{"formula": "CdGa₂S₄", "sg": "C2, no. 5", "expt.": "CdGa2S4 (I-4): electron mass 0.21 m_e (single crystal, along c, 10 K, analysis of measured exciton spectra)", "xc": "GGA-PBE", "conduction-band effective mass [mₑ]": 0.22}
{"formula": "RbCdBr3", "sg": "Pm-3m", "xc": "rSCAN", "conduction-band effective mass [mₑ]": 0.17}
{"formula": "CHfN₂Ti₂", "sg": "Imm2, no. 44", "xc": "GGA-PBEsol", "formation energy per atom [eV/atom]": -1.59}
{"formula": "PdTaNbS6", "sg": "Cm", "case": "neutral Ta interstitial, 27-atom cell, from the pure elements", "xc": "PBE+D3(BJ)", "formation energy E_f [eV]": -0.69}